[PBE+U] Mn2CrVO6 in P21/m: maximum spin magnetic moment on a single atom = 4.580 μ_B
[DFT-LDA] nickel hexathiohypodiphosphate (NiPS3) in C2/m: maximum spin magnetic moment on a single atom = 0.917 μ_B [measured: ordered moment 1.05 μB (monoclinic layered honeycomb, for Ni, quoted from earlier experiment)]